Calculations on ordered In₀.₅Ga₀.₅N [P3m1] (+1.5% biaxial strain parallel to (112̄0)) with r²SCAN yield a V/N of 13.8 Å³/atom. Calculations on SnGeSi [P3m1] (-3% uniaxial strain along [11-20]) with PBEsol yield a V/N of 25.2 Å³/atom. With PBEsol, we obtain for CaO₃ [Pmm2] a V/N of 10.7 Å³/atom. With r²SCAN, we obtain for ordered Sc₀.₇₅Al₀.₂₅N [Pm] a V/N of 12.6 Å³/atom. As measured, InS (Pnnm) has a volume of 23.29 Å³/atom (diffraction). With PET-MAD-S 1.6 (machine-learned potential), we obtain for InS [Fm3̄m] a V/N of 22.4 Å³/atom. With PET-OMAD-S+D3(BJ) (machine-learned potential), we obtain for HgKRbO₂ [I4mm] a V/N of 21.4 Å³/atom. Experimentally, unstrained SiO2 (P3221) has a volume of 12.56 Å³/atom (298 K, diffraction). Calculations on SiO₂ [I4₁/amd] (ε_[100] = -1.6%, uniaxial) with PBEsol yield a V/N of 8.6 Å³/atom. When unstrained ZnSe (P63mc) is measured, the volume is 22.39 Å³/atom (diffraction). Calculations on wurtzite ZnSe [P63mc] (+1.5% biaxial strain in the (0001) plane) with PBE yield a V/N of 24.8 Å³/atom. Calculations on H₂CdSnO₄ [Pm] with LDA yield a V/N of 9.7 Å³/atom. Calculations on Bi₂SnSb₂Te₇ [P3̄m1] with PET-OMat-S+D3(BJ) (machine-learned potential) yield a V/N of 32.5 Å³/atom. With Stillinger-Weber (force field), we obtain for ordered ZnS₀.₈₇₅Se₀.₁₂₅ [P3m1] a V/N of 20.2 Å³/atom. Experiment gives Pd (Fm-3m) a volume of 14.75 Å³/atom (diffraction). With LDA, we obtain for hcp Pd a V/N of 14.2 Å³/atom. Calculations on CdPbTe₂ [R3̄m] with r²SCAN yield a V/N of 31.4 Å³/atom. Calculations on IrSTe [Cm] with PBE yield a V/N of 21.2 Å³/atom. When unstrained SiC (24-layer polytype, R3m) is measured, the volume is 10.37 Å³/atom (diffraction). With PET-OMAD-S+D3(BJ) (machine-learned potential), we obtain for 24R-SiC (ε_[11̄00] = +1.2%, uniaxial) a V/N of 10.2 Å³/atom. With MACE-MPA-0 (machine-learned potential), we obtain for Ti₃LaSi₄ [Pm] (-1.2% biaxial strain parallel to (010)) a V/N of 17.4 Å³/atom. With MEAM (force field), we obtain for PdFe [P6₃/mmc] (+1% biaxial strain parallel to (0001)) a V/N of 13.8 Å³/atom. Calculations on WPN₃ [Amm2] with MACE-MPA-0 (machine-learned potential) yield a V/N of 13.6 Å³/atom. With MACE-MPA-0 (machine-learned potential), we obtain for ordered Ga₀.₇₅Al₀.₂₅N [P3m1] a V/N of 11.4 Å³/atom. Calculations on CuIrMoW [Pmm2] with SevenNet-0 (machine-learned potential) yield a V/N of 14.5 Å³/atom. Calculations on BAlP₂ [P4̄m2] with PET-MAD-S 1.6 (machine-learned potential) yield a V/N of 15.8 Å³/atom. Calculations on Zn₂C [Pnnm] with AM05 yield a V/N of 12.1 Å³/atom. Calculations on ordered Ge₀.₂₅Si₀.₇₅O₂ [P3] (-2.4% biaxial strain parallel to (0001)) with PBEsol yield a V/N of 15.6 Å³/atom. Calculations on Co₂KSe₂ [I4/mmm] with SevenNet-0 (machine-learned potential) yield a V/N of 20.2 Å³/atom.